With PBEsol, we obtain for the (110) surface of Mn8Si (space group I4/mmm) (20.8 Å film) (remark: doubtful) a DOS within ~0.2 eV of E$_F$ of 1.126 states/eV per atom, an electron spin polarization in an energy window around E$_F$ of -1.05 % and a maximum spin magnetic moment on a single atom of 2.637 Bohr magnetons. Calculations on a substitutional Ce impurity at the Hf site (Ce$_{Hf}$) in monoclinic hafnium oxide (space group P2$_1$/c) (1 of 8 replaced) with HSE06 yield a theoretical maximum gap around the Fermi energy of 4.008 eV and a theoretical ε(lowest unoccupied) − ε(highest occupied) of 4.008 eV. Experimentally, undoped HfO2 (monoclinic, P21/c) has a band gap of 5.31 eV (powder, 300 K, diffuse reflectance). With HSE06, we obtain for a (001) slab of Al$_6$CoGa$_2$ (space group Immm) (t$_{film}$ = 12.4 Å) (remark: doubtful: it includes the strain energy of another functional's geometry) a specific surface energy of 0.96 J/m². Calculations on Mn2Ni4Zn3 (space group C2/m) with PBEsol yield a lowest q = 0 optical phonon frequency ν$_{opt}$ (minus sign if imaginary) of 106.8 cm^-1. Calculations on a (100) slab of Al$_2$MgZn$_2$ (space group I4/mmm) (t$_{film}$ = 11.6 Å) with TM yield a theoretical energy band gap of 0.00 eV. With HSEsol, we obtain for a (001) slab of C$_4$OTi$_5$ (space group Immm) (t$_{film}$ = 22.8 Å) (remark: doubtful) a work function Φ of 3.54 eV. With HSE12s, we obtain for NbNi$_2$Si$_2$ (space group I4/mmm) a DOS within ~0.4 eV of E$_F$ of 0.321 states/eV per atom. Calculations on a (001) slab of InKS (space group Cmcm) (t$_{film}$ = 9.0 Å) with HSE06 yield a valence band maximum below the vacuum level of 4.04 eV. With HISS, we obtain for the (10-11) surface of CaMg2P2O8 (space group P-3) (11.5 Å film) (remark: doubtful: it includes the strain energy of another functional's geometry) a specific surface energy of 0.58 J/m². With AM05, we obtain for In$_2$Pt$_9$W (space group P4/mmm) a DOS within ~0.4 eV of E$_F$ of 0.539 states/eV per atom. With r²SCAN, we obtain for a neutral Au monovacancy (V$_{Au}$) (11-fold site) in Ag$_7$Au$_4$ (space group P$\bar{6}$m2) (supercell size: 33 atoms) a DOS within ~0.4 eV of E$_F$ of 0.249 states/eV per atom. Calculations on a substitutional Pt impurity at the Pd site (Pt$_{Pd}$) in L12 Pd$_3$Ti (4.17% Pt-doped) with r²SCAN yield a DOS within ~0.4 eV of E$_F$ of 0.775 states/eV per atom. Calculations on a neutral Mn monovacancy (V$_{Mn}$) in Ca$_2$MnRh$_3$ (space group R$\bar{3}$m) (36 atoms per supercell, pure elements as reference) with MACE-MPA-0 (machine-learned potential) yield a formation enthalpy of 1.20 eV. With r²SCAN, we obtain for a (10$\bar{1}$0) slab of delafossite copper gallium oxide (space group R$\bar{3}$m) (t$_{film}$ = 6.9 Å) a work function Φ of 5.72 eV. Calculations on a (100) slab of Ge$_2$Si (space group C2) (H-terminated 8.3 Å slab) with HSE06 yield a valence band maximum below the vacuum level of 5.44 eV. With HSE06, we obtain for a substitutional Ge impurity at the Zn site (Ge$_{Zn}$) in chalcopyrite zinc silicon arsenide (space group I$\bar{4}$2d) (1 of 10 replaced) an a of 5.674 Å, a lattice constant c of 10.92 Å, an average distance from the dopant site to its 4 nearest neighbors of 2.639 Å and a relative change in mean atomic volume of 1.417 %.